DFT results

[r2SCAN] HgTa2O6 (P4_2/mnm): average volume per atom = 12.8 A^3/atom
[r2SCAN] BaZrV2O8 (P-3m1): median optical transition energy = 7.075 eV
[r2SCAN] Ti3Bi2Sb (Cmcm): average volume per atom = 21.6 A^3/atom
[vdW-DF-cx] SrCu (I4/mmm): density of states within about 0.2 eV of the Fermi energy = 0.419 states/eV per atom, energy relative to the P63/mmc phase = 164.4 meV per atom
[r2SCAN] K2NaLaF6 (I4/m), -0.75% biaxial strain in the (001) plane: theoretical bandgap = 7.07 eV
[PET-OMat-S (machine-learned potential)] AlGa4NP4 (R3m), -1.5% biaxial strain in the (0001) plane: average volume per atom = 18.3 A^3/atom
[PBEsol] Ni2Cu (P-3m1): unit cell dimension a = 2.465 Å, c = 6.073 Å, density ρ = 9.400 g/cm³, ⟨dNN⟩ = 2.447 Å, distance from nickel to the closest atom in its first coordination shell = 2.437 Å, maximum distance from Ni to its first-shell neighbors = 2.493 Å
[r2SCAN] Ni2Ge (P63/mmc), -0.8% uniaxial strain along [11-20]: average volume per atom = 11.5 A^3/atom
[Stillinger-Weber (force field)] Hg2Zn3Se5 (R3m): compression modulus = 61 GPa
[HSE06] TeO3 (R-3c), -2.4% uniaxial strain along [0001], other dimensions held: average electron effective mass = 0.53 mₑ
[SevenNet-0 (machine-learned potential)] RbKNaAgF6 (F-43m): compression modulus = 31 GPa
[PBEsol] K2SeCl2Br4 (I4/m) (remark: doubtful): mh* (harmonic average over directions) = 2.563 mₑ
[PBEsol] Ag4WO5 (I4/m), +1% biaxial strain in the (001) plane: E_strain = 0.754 meV per atom, mean in-plane stress (negative in compression) = 1.294 GPa
[TM] MnRu3 (Pmmn), +2.4% biaxial strain in the (001) plane: density of states within about 0.2 eV of the Fermi energy = 0.971 states/eV per atom
[SCAN] Ca2AgBiTe4 (P2/m): average volume per atom = 31.3 A^3/atom
[HSE06] SrPbMo2O8 (I-4), -1.6% uniaxial strain along [001]: unit cell dimension a = 5.474 Å, c = 11.91 Å, density ρ = 5.720 g/cm³, ⟨dNN⟩ = 1.902 Å, distance from lead to the closest atom in its first coordination shell = 2.600 Å, maximum distance from Pb to its first-shell neighbors = 2.668 Å
[SCAN] Mg2MnWO6 (P2_1/c), spins alternating (001) planes: total magnetic moment per atom = 0.00 μB/atom
[PBEsol+D3(BJ)] C4H6N2S2Si (Pmmn): theoretical bandgap = 3.77 eV
[PBEsol] LaPdCuZn (R3m): density of states within about 0.2 eV of the Fermi energy = 0.604 states/eV per atom, Fermi velocity averaged over the Fermi surface = 4.897 10⁵ m/s, GH = 31.07 GPa, Hill-averaged Young's modulus = 82.88 GPa, elastic stiffness c11 = 141.2 GPa, elastic stiffness c12 = 66.31 GPa
[HSE06] Ag2ZnSiS2Te2 (C2): theoretical bandgap = 1.66 eV
[HSE06+D3] C20Cl14N4 (P-1), at 3 GPa: theoretical direct band gap = 2.029 eV
[N12-SX] CaSnO3 (P4/mbm): theoretical bandgap = 4.06 eV [expt.: CaSnO3 (Pnma): band gap = 4.4 eV (powder, diffuse reflectance)]
[r2SCAN+D4] B6NP5 (Pmm2), -3% biaxial strain in the (001) plane: strong-absorption edge at α = 10 × 10⁴ cm⁻¹ = 3.726 eV, reflectivity at 589 nm = 26.38 %, refractive index at 589 nm = 3.112, imaginary refractive index (589 nm) = 0.016, refractive index at 193 nm = 4.242, imaginary refractive index (193 nm) = 2.523
[r2SCAN] KZn4Bi3 (P4/mmm): average volume per atom = 28.1 A^3/atom